First-principles data

With PET-OMAD-S+D3(BJ) (machine-learned potential), we obtain for RbMgSbCl6 (space group P312) a cell volume per atom of 29.1 Å³ per atom.
Calculations on Ba8Ge2AsP (space group I4/mmm) with PET-MAD-S 1.6 (machine-learned potential) yield a cell volume per atom of 40.9 Å³ per atom.
Calculations on CdPSeS2 (space group C2/m) with DFT (LDA) yield a cell volume per atom of 22.3 Å³ per atom.
With HSE03, we obtain for CdSnGe₂As₄ (space group I4̄) a cell volume per atom of 27.0 Å³ per atom.
With sX-LDA, we obtain for La3ScO (space group Pm-3m) a cell volume per atom of 26.1 Å³ per atom.
With DFT (r2SCAN), we obtain for Sc2Rh2Zn (space group Immm) a cell volume per atom of 17.3 Å³ per atom.
With r²SCAN+SOC, we obtain for BaAu2GaGe (space group I-4m2) (-0.75% biaxial strain in the (110) plane) a cell volume per atom of 22.9 Å³ per atom.
With MACE-MPA-0 (machine-learned potential), we obtain for Pb₃Sn₃SeS₅ (space group Cm) a cell volume per atom of 27.9 Å³ per atom.
With r²SCAN+rVV10+SOC, we obtain for Ge₂P₂Te₅ (space group P3̄m1) a cell volume per atom of 26.2 Å³ per atom.
With PET-OMat-S (machine-learned potential), we obtain for MgGdPtGe2 (space group I-4m2) a cell volume per atom of 19.4 Å³ per atom.
With DFT (r2SCAN), we obtain for TaCuAg (space group P4/nmm) a cell volume per atom of 15.7 Å³ per atom.
With hybrid DFT (HSE06), we obtain for CuSiAsTe (space group R3m) a cell volume per atom of 23.5 Å³ per atom.
With DFT (r2SCAN), we obtain for Zr2FeRh (space group P4/mmm) a cell volume per atom of 17.0 Å³ per atom.
Calculations on W2Nb2GeSi7 (space group P4mm) with BEEF-vdW yield a cell volume per atom of 14.4 Å³ per atom.
Calculations on Lu₂InSn₃O₆ (space group C2/m) with DFT-PBEsol yield a cell volume per atom of 16.2 Å³ per atom.
With r²SCAN-L, we obtain for Mg₂AuAg (space group Fm3̄m) a cell volume per atom of 17.8 Å³ per atom.
Calculations on Mg₂STe (space group P3m1) with PBEsol+D3(BJ) yield a cell volume per atom of 26.6 Å³ per atom.
Calculations on oxygen (space group Cmcm) (P = 1.5 GPa) with vdW-DF-cx yield a cell volume per atom of 10.8 Å³ per atom.
With hybrid DFT (HSE06), we obtain for HgZn₄SSe₄ (space group R3m) (-1% (101̄0) biaxial strain) a cell volume per atom of 23.4 Å³ per atom.
Calculations on LiSn2I5 (space group C2) (+1% uniaxial strain along [100]) with PET-OMAD-S+D3(BJ) (machine-learned potential) yield a cell volume per atom of 34.6 Å³ per atom.
Calculations on Zn₃S₂Te (space group R3m) with Stillinger-Weber (force field) yield a cell volume per atom of 22.9 Å³ per atom.
With DFT (LDA), we obtain for BiGaF₆ (space group R3̄) (+1% (112̄0) biaxial strain) a cell volume per atom of 13.5 Å³ per atom.
With r²SCAN+rVV10, we obtain for Ta₃W₂Mo (space group Cmm2) a cell volume per atom of 16.7 Å³ per atom.
Calculations on Cs₂PtSTe (space group Imm2) with DFT-PBEsol yield a cell volume per atom of 32.5 Å³ per atom.
Experimentally, LiCN (Pnma) has a volume of 17.69 Å³/atom (diffraction). Calculations on lithium cyanide (space group Pnma) with DFT-PBEsol yield a cell volume per atom of 17.6 Å³ per atom.
With r²SCAN+D3(BJ), we obtain for nitrosyl fluoride (space group P2₁2₁2₁) (P = 4.5 GPa) a cell volume per atom of 10.9 Å³ per atom.
With HSE03, we obtain for MgCd₃S₃Se (space group P3m1) a cell volume per atom of 25.7 Å³ per atom.
Calculations on Sc₂SbS (space group C2/m) with PET-MAD-S 1.6 (machine-learned potential) yield a cell volume per atom of 21.2 Å³ per atom.
When LaCuO3 (R-3c) is measured, the volume is 11.54 Å³/atom (diffraction). Calculations on rhombohedral LaCuO₃ with r²SCAN+SOC yield a cell volume per atom of 11.5 Å³ per atom.
With hybrid DFT (HSE06), we obtain for Y₂Si (space group R3̄m) a cell volume per atom of 30.1 Å³ per atom.
Calculations on ZrHf₂S₂Se₄ (space group P3m1) with DFT (LDA) yield a cell volume per atom of 22.6 Å³ per atom.
Experimentally, Ag3P11 (Cm) has a volume of 20.31 Å³/atom (diffraction). With HSEsol, we obtain for Ag₃P₁₁ (space group Cm) a cell volume per atom of 19.9 Å³ per atom.